Task: estimate the PBE+D3(BJ) result for a sheet of SnPtS4 in P2/m (4 layers).
Answer: mean distance to the nearest neighbour 2.427 Å, height between the outermost atoms 18.70 Å and mean spacing of the layers 5.297 Å

Task: estimate the r2SCAN result for a CsCl-type caesium iodide(110) slab in Pm-3m, #221 (film thickness 9.9 Å).
Answer: electron affinity 1.17 eV
In the lab, CsI (Pm-3m) shows an electron affinity of 0.1 eV.

Task: estimate the LDA result for an isolated sheet of Sn3PbO4 in Amm2, #38 (1L nanosheet) (remark: doubtful).
Answer: ionization potential 5.01 eV

Q: What does LDA give for the neutral Sb vacancy (VSb) in Pd2SbHg in Fm-3m, #225 (supercell of 32 atoms)?
A: The mean outward shift of the defect site's first shell of neighbours is 0.123 Å and the largest shift of a host atom is 0.209 Å.

Task: estimate the PBE result for an isolated sheet of In2TeS.
Answer: mean distance to the nearest neighbour 2.635 Å, height between the outermost atoms 5.846 Å, lattice constant a 4.143 Å, lattice constant b 7.112 Å, mean distance from Te to its 3 nearest neighbours 2.848 Å and mean distance from S to its 3 nearest neighbours 2.577 Å

Task: estimate the PBEsol result for GeBi2Se2Te2 in R-3m, #166.
Answer: lowest optical phonon at the zone centre (negative if imaginary) 35.36 cm⁻¹

Task: estimate the rev-vdW-DF2 result for the (11-20) surface of TiCuAl in P3m1 (5.6 Å film) (remark: doubtful: it includes the strain energy of another functional's geometry).
Answer: surface energy 1.57 J/m²

Q: What does PET-MAD-S 1.6 (machine-learned potential) give for the neutral Ga vacancy (VGa) (next to 1 As and 3 Sb) in AlGa2AsSb2 in Cm, #8 (36-site supercell, all Δμ = 0 relative to the elemental phases)?
A: The formation energy is 2.64 eV.

Task: estimate the PBEsol result for a P-for-S substitution (PS) (3-fold site) in a sheet of Bi2S3 (bismuth sulphide) (8.33% P doping) (remark: doubtful).
Answer: work function 6.21 eV

Q: What does LDA give for a neutral Si vacancy (site 1 of 2) in Mg4SnGeSi2N8 in P1 (32-atom cell)?
A: The calculated widest gap near the Fermi level is 2.071 eV and the calculated gap between filled and empty levels is 0.251 eV.

Task: estimate the PBE result for monoclinic aluminum orthoniobate in C2/m, #12.
Answer: formation energy -2.89 eV per atom

Task: estimate the RPBE result for the (110) face of Ge (germanium) (H-terminated 8.0 Å slab).
Answer: electron affinity 3.66 eV

Q: What does SevenNet-0 (machine-learned potential) give for a BiBaLi(11-20) slab in P-6m2, #187 (film thickness 7.3 Å)?
A: The surface energy is 0.49 J/m².

Q: What does HSE06 give for a TiGe2O6(001) slab in C2, #5 (film thickness 5.8 Å)?
A: The ionization potential is 8.29 eV.

Task: estimate the WC result for Cu3Zn in R-3m.
Answer: calculated band gap 0.00 eV

Q: What does MACE-MPA-0 (machine-learned potential) give for the neutral B vacancy (VB) in BP (boron monophosphide) in I-4m2, #119 (biaxially strained by +1.5% in the (001) plane, supercell of 32 atoms, boron-rich)?
A: The formation energy is 2.36 eV.

Q: What does PBEsol give for Cd5S2Se2Te in I-4m2?
A: The formation energy is -0.53 eV per atom.

Q: What does LDA give for the (010) surface of Ca2ZnSn in Amm2 (6.5 Å film)?
A: The density of states within about 0.2 eV of the Fermi level is 0.513 states/eV per atom.

Task: estimate the rSCAN result for a zinc-blende indium mononitride(110) slab (film thickness 14.3 Å).
Answer: electron affinity 5.03 eV
In the lab, InN (P63mc) shows an electron affinity of 5.8 eV (approximate value).

Task: estimate the PBEsol result for an In3Cd(0001) slab in P63/mmc, #194 (film thickness 10.8 Å).
Answer: work function 3.87 eV

Q: What does PBE give for a TiSiC2(11-20) slab in R3m, #160 (film thickness 6.4 Å)?
A: The mean distance to the nearest neighbour is 1.885 Å, the distance between the film's outermost nuclei is 5.013 Å and the shortest distance between two atoms is 1.816 Å.

Task: estimate the r2SCAN+D3(BJ) result for an isolated sheet of TiOCl (titanium(III) oxide chloride) in Pmmn, #59 (1L nanosheet).
Answer: mean distance to the nearest neighbour 2.123 Å, height between the outermost atoms 5.027 Å, lattice constant a 3.228 Å and lattice constant b 3.959 Å

Q: What does EAM (force field) give for the (010) surface of NiCuAl in Cm (8.2 Å film)?
A: The surface energy is 1.56 J/m².

Q: What does PBEsol+D3 give for a GaBiO3(11-20) slab in R3c, #161 (film thickness 11.0 Å)?
A: The ionization potential is 6.42 eV.

Q: What does vdW-DF-cx give for ZrWO4 in Pc (remark: doubtful: it includes the strain energy of another functional's geometry)?
A: The energy of mixing from ZrO2 and WO2 in the P21/c structure is 57.16 meV/atom.

Task: estimate the HSE06 result for a corundum-type diindium trioxide(0001) slab in R-3c, #167 (film thickness 7.3 Å).
Answer: electron affinity 4.68 eV
When In2O3 (Ia-3) is measured, the electron affinity is 4.5 eV.

Q: What does PBEsol give for SnZrSr2O6 in P4/mmm, #123?
A: The calculated band gap is 2.69 eV.

Q: What does r2SCAN give for a Sc-for-Zr substitution (ScZr) in Zr2CSn MAX phase in P63/mmc, #194 (25% Sc doping)?
A: The lattice constant a is 3.378 Å, the lattice constant c is 14.69 Å, the mean distance from the doped site to its 3 nearest neighbours is 2.311 Å and the change in volume per atom is 0.294 %.

Q: What does PBEsol give for CuCrS2 in R3m?
A: The volume is 15.6 Å³ per atom.
As measured, it has a volume of 16.35 Å³/atom (diffraction).

Task: estimate the PBEsol result for an AlInPSb(11-20) slab in P3m1, #156 (film thickness 6.4 Å).
Answer: ionization potential 5.00 eV

Task: estimate the PBE result for the (010) surface of Ge3SSeTe in Cm (10.0 Å film).
Answer: electron affinity 4.25 eV

Task: estimate the LDA result for O substituting for C (next to 2 Hf, 2 Nb and 2 Ta) in HfTaNb2C4 in Cmmm (6.25% O).
Answer: density of states within about 0.4 eV of the Fermi level 0.295 states/eV per atom